Within r²SCAN, PbGeP2Se6 [P2_1] is found to have an average volume per atom of 26.8 Å3/atom.
BaAl2Si2 [Pnma] was studied in r²SCAN, where its average volume per atom equals 23.4 Å3/atom. Experimentally, BaAl2Si2 (Pnma) has a volume of 23.12 Å³/atom (10 K, diffraction).